Calculated properties

[DFT (PBEsol)] SrPbNb2O6 (strontium lead niobium oxide) (P4/mmm): bulk modulus = 192 GPa
[DFT (LDA)] Sn3SSe2 (Immm): bulk modulus = 61 GPa
[PET-OMAD-S (machine-learned potential)] ordered In0.75Ga0.25P (P-43m): bulk modulus = 67 GPa
[DFT (PBEsol)] In2AlSb3 (indium aluminum antimonide) (P-3m1): bulk modulus = 59 GPa
[DFT (PBEsol)] rocksalt HfN (Fm-3m) (remark: doubtful): bulk modulus = 286 GPa; vs expt.: bulk modulus = 306 GPa (rock salt, from single-crystal elastic constants)
[MACE-MPA-0 (machine-learned potential)] ZrCo6Ge3Si3 (P-6m2): bulk modulus = 190 GPa
[MACE-MPA-0 (machine-learned potential)] PbSiGe2 (P-4m2): bulk modulus = 42 GPa
[PET-OMAD-S (machine-learned potential)] Pd: bulk modulus = 206 GPa; vs expt.: bulk modulus = 187 GPa (fcc, 298 K, annealed)
[PET-OMat-S (machine-learned potential)] Mg4CdSnO6 (P-3m1): bulk modulus = 130 GPa
[DFT (PBE)] half-Heusler LuNiBi (F-43m): bulk modulus = 81 GPa
[DFT (PBE)] LaB6 (lanthanum boride) (Pm-3m), on the lattice of CaB6: bulk modulus = 177 GPa; vs expt.: unstrained LaB6 (Pm-3m): bulk modulus = 170 GPa (200 K, from elastic constants)
[DFT (PBEsol)] Al4P3N (P-43m): bulk modulus = 104 GPa
[MACE-MPA-0 (machine-learned potential)] MgHgZnS3 (magnesium mercury zinc sulfide) (P3m1): bulk modulus = 56 GPa
[PET-OMat-S (machine-learned potential)] ordered Zr0.5Hf0.5Si (P2_1/m): bulk modulus = 144 GPa
[DFT (PBE)] rocksalt ScN: bulk modulus = 195 GPa; vs expt.: bulk modulus = 221 GPa (powder, synchrotron XRD in a diamond anvil cell to 53.9 GPa)
[MACE-MPA-0 (machine-learned potential)] VNb2WC4 (vanadium niobium tungsten carbide) (Pmm2): bulk modulus = 339 GPa